Simulation summary

Crystal; Symmetry; Case; Method; Remark; Result; measured
In2Ga; P-62m; -; r²SCAN; -; ΔE_f 0.08 eV atom⁻¹; -
As2Te2O; R3m; -; PBE+D3(BJ); -; volume per atom 21.2 A^3/atom; -
In4TeSe2S; P3m1; -; HSE06@PBE; -; calculated lowest direct bandgap 0.862 eV; -
ZrSiC2; P63mc; on the lattice of TiSiC2; PBEsol; -; calculated electronic band gap 0.41 eV; -
ordered In0.5Ga0.5S0.25Se0.75; P3m1; -2% biaxial strain in the (0001) plane; PBE0@PBE; -; calculated electronic band gap 2.19 eV; -
PbCaH4; Pmn21; -; PBEsol; -; θ_D from the mean sound velocity 255.4 K; -
ordered Mg0.25Zn0.75O; I-42m; -; PBEsol; -; calculated electronic band gap 1.26 eV; Mg0.25Zn0.75O (alloy, P63mc): band gap = 3.83 eV (film, optical absorption)
GeSb2SeTe3; R3m; -; r2SCAN+rVV10; -; calculated lowest direct bandgap 0.222 eV; -
ordered In0.5Ga0.5N; R3m; -; PBEsol; -; volume per atom 13.4 A^3/atom; -
TaWTiN3; P-62m; -; MACE-MPA-0 (machine-learned potential); -; "Voigt–Reuss–Hill shear modulus 72.99 GPa; VRH Young's modulus 201.6 GPa; highest Gamma-point phonon wavenumber of the calculated cell 540.5 cm⁻¹; relative energy E_rel (reference: P-6 ordering) -20.95 meV/atom; isotropic Poisson ratio (VRH) 0.381; polycrystalline longitudinal sound velocity 5.611 km/s"; -
HfCo3; R-3m; -; PET-OMat-S (machine-learned potential); -; "Voigt–Reuss–Hill shear modulus 52.59 GPa; VRH Young's modulus 141.9 GPa; elastic stiffness c11 230.5 GPa; elastic stiffness c12 122.3 GPa; elastic stiffness c13 106.8 GPa; elastic stiffness c33 277.3 GPa"; -
Ag3AuIn4N4I4; C2; +1.2% uniaxial strain along [010]; PBEsol; doubtful: so small a gap may close between the k-points; calculated electronic band gap 0.03 eV; -
Sr2PbTiO6; P4mm; +0.5% uniaxial strain along [100]; PBEsol; -; calculated electronic band gap 0.79 eV; -
HfTi3O8; Cm; +2.4% biaxial strain in the (010) plane; GFN1-xTB (tight binding); doubtful; hole conductivity effective mass (directional harmonic mean) 3.355 m_0; -
TiGe; F-43m; -; r²SCAN; -; volume per atom 24.6 A^3/atom; -
Ga2AlP3; Cc; -; HSE06@PBE; -; calculated electronic band gap 2.29 eV; -
ScGaAl2N4; P3m1; -0.5% biaxial strain in the (0001) plane; PBEsol; -; lattice strain perpendicular to the (0001) planes 0.367 %; -
Ta2CS; Amm2; +2.4% biaxial strain in the (001) plane; PBEsol; -; "length of lattice vector a 6.276 Å; cell length b 9.670 Å; length of lattice vector c 5.738 Å; crystal density 11.62 g/cm3; mean NN distance 2.175 Å; minimum first-shell distance around C 1.994 Å"; -
WVS4; P-6m2; +3% biaxial strain in the (10-10) plane; r2SCAN+rVV10; -; magnetic moment 0.16 μB/atom; -
Cs2PdI6; Fm-3m; +1% uniaxial strain along [110]; MACE-MPA-0 (machine-learned potential); without LO-TO splitting; highest phonon wavenumber at q = 0 (without LO–TO splitting) 183 cm⁻¹; -
aluminium nitride (AlN); -; -; PBE; -; volume per atom 10.7 A^3/atom; volume = 10.43 Å³/atom (diffraction)
HfCoNiSi2; I-4m2; +2.4% biaxial strain in the (110) plane; PBEsol; -; "length of lattice vector a 3.709 Å; length of lattice vector c 9.885 Å; crystal density 8.612 g/cm3; mean NN distance 2.375 Å; minimum first-shell distance around Si 2.263 Å; longest center-to-vertex distance in the Si coordination polyhedron 2.347 Å"; -
4H-carborundum; P63mc; +2.4% uniaxial strain along [1-100]; PBEsol; -; mean transverse normal strain -0.349 %; -
CGeSi10; Cm; -; PBEsol; -; ΔE_f 0.16 eV atom⁻¹; -